Calculated properties

tetragonal Mg2PtRhCu4 (space group I4/mmm, #139); HSEsol; D(E) averaged from about 0.2 eV below to about 0.2 eV above EF: 0.202 states/eV per atom
α-YC2; r2SCAN meta-GGA; lowest optical-branch frequency at the BZ center (negative for an imaginary mode): 328.1 cm^-1
monoclinic GaAl3Sb4 (space group Pm, #6); DFT (PBEsol); mean Sb-site bond distance (CN = 4): 2.665 angstrom
tetragonal HfAg2 (space group P4/nmm, #129), at 7.5 GPa; BLYP (remark: without LO-TO splitting); highest Γ-point phonon frequency: 173 cm^-1
tetragonal SrAl3Si (space group I4mm, #107); r2SCAN meta-GGA; ρab (phonon-limited, 300 K): 14.31 μΩ·cm; phonon-limited resistivity along the c axis at 300 K: 61.86 μΩ·cm; electron-phonon coupling constant λ: 0.444; mean free path le of conduction electrons at 300 K: 8.838 nm
tetragonal MnZn3Se4 (space group P-42m, #111); MACE-MPA-0 (machine-learned potential); B0: 55 GPa
orthorhombic MgInNO (space group Pmc2_1, #26); r2SCAN meta-GGA (remark: without LO-TO splitting); highest Γ-point phonon frequency: 598 cm^-1
CuAu-ordered CuAlSe2, -1.6% uniaxial strain along [110]; vdW-DF-cx; mean atomic volume: 21 A^3/atom [observed: unstrained CuAlSe2 (I-42d): volume 21.54 Å³/atom (diffraction)]
tetragonal AlYSn2 (space group I4/mmm, #139); PET-OMat-S (machine-learned potential) (remark: without LO-TO splitting); highest Γ-point phonon frequency: 212 cm^-1
monoclinic Na2SnZrSe3S (space group Pm, #6); AM05; formation enthalpy: -1.1 eV/atom
rhombohedral Ta6C3N (space group R3, #146); r2SCAN meta-GGA; formation enthalpy: -0.8 eV/atom
Cd2STe (space group P-4m2), +3.6% uniaxial strain along [100]; r2SCAN meta-GGA; unit cell dimension c: 6.002 angstrom; theoretical density: 5.265 g/cm3; mean nearest-neighbour (NN) spacing: 2.652 angstrom; minimum distance from Te to its nearest neighbors: 2.806 angstrom; maximum distance from Te to its first-shell neighbors: 2.815 angstrom; strain averaged over the two transverse directions: -1.333 %
Zn4S2SeTe (space group P4mm); r2SCAN meta-GGA; formation enthalpy: -0.5 eV/atom
orthorhombic Pb2CdSSe2 (space group Imm2, #44); vdW-DF3-opt2 (remark: doubtful); harmonic mean of the directional hole effective masses: 0.265 m_0
tetragonal CdHfZn (space group I4mm, #107); r2SCAN meta-GGA; theoretical density: 10.60 g/cm3; mean nearest-neighbour (NN) spacing: 2.843 angstrom; unit cell dimension a: 3.058 angstrom; unit cell dimension c: 11.94 angstrom; mean Cd-site bond distance (CN = 12): 3.015 angstrom
cubic TlKHgTe (space group F-43m, #216); AM05; mean atomic volume: 32 A^3/atom
CuAlGaS3Br (space group Cm), +3% shear strain between [001] and [010]; HSE06 hybrid DFT; calculated Eg: 2.5 eV
trigonal V3MoSe2Te6 (space group P3m1, #156), on the lattice of W3MoSe2Te6; HSE06 hybrid DFT; magnetization M: 0.3 μB per atom
tetragonal TiHfCN (space group I-4m2, #119); HSE06 hybrid DFT; mean atomic volume: 11 A^3/atom
rhombohedral SnSe2 (space group R-3m, #166); rVV10; mean atomic volume: 28 A^3/atom [observed: SnSe2 (P-3m1): volume 25.74 Å³/atom (diffraction)]
hexagonal Ti3IrCuIn3 (space group P-6, #174); r2SCAN meta-GGA; theoretical density: 8.790 g/cm3; mean nearest-neighbour (NN) spacing: 2.684 angstrom; unit cell dimension a: 7.264 angstrom; unit cell dimension c: 3.075 angstrom; mean Cu-site bond distance (CN = 11): 2.804 angstrom
alpha-PbO2-type GeO2 (space group Pbcn), +1.8% shear strain between [001] and [010]; HSE06 hybrid DFT; calculated minimum direct band gap: 4.068 eV; elastic strain energy: 1.287 meV atom⁻¹; τ: 2.520 GPa [observed: unstrained GeO2 (rutile, P42/mnm): band gap 4.68 eV]
Sc3Zn2Ga (space group P4/mmm); r2SCAN meta-GGA; formation enthalpy: -0.5 eV/atom
orthorhombic KTlS3 (space group Cmc2_1, #36), +2.25% shear strain between [001] and [010]; DFT (PBEsol) (remark: without LO-TO splitting); highest Γ-point phonon frequency: 442 cm^-1